First-principles data

Compound  Symmetry  System  Method  Volume [Å³/atom]  experiment
S5TeZr3  P3m1, #156  under 6 GPa  rVV10  21.7  -
K2AuBi  Cmcm  -  PBEsol+D3(BJ)  30.9  -
Hg2Mg3Te5  R3m, #160  -  DFT-r2SCAN  34.5  -
PdPt3  I4/mmm, #139  +3% biaxial strain parallel to (001)  EAM (force field)  15.1  -
CaSn2O5  C2/c  -  DFT-PBEsol  14.0  -
AlN4Sc3  Pm-3m, #221  -  PET-OMAD-S (machine-learned potential)  10.6  -
Mo2C  P-3m1  -  DFT-r2SCAN  12.5  -
Al6Hf2Zn3Zr  C2/m, #12  -  PET-MAD-S 1.6 (machine-learned potential)  16.4  -
strontium peroxide (SrO2)  Cmcm, #63  -  DFT-r2SCAN  17.4  SrO2 (I4/mmm): volume = 13.76 Å³/atom (diffraction)
Al4AsS3  I4/mmm, #139  under uniaxial strain of +1.2% in the [001] direction  HSEsol  17.0  -
AuCuHg2  P4/mmm, #123  -  DFT-HSE06  18.2  -
Y2C  Cmcm  -  AM05  22.8  Y2C (R-3m): volume = 22.71 Å³/atom (diffraction)
Cu2In  Cmcm  +1% biaxial strain in the (001) plane  DFT-PBEsol  14.9  -
pentacopper silicide (Cu5Si)  P-62m, #189  -  r²SCAN-L  11.8  -
AlOSc2  P6_3/mmc, #194  -  DFT-r2SCAN  15.6  -
Ca2O4Pd  Cmmm, #65  -  vdW-DF3-opt2  14.3  -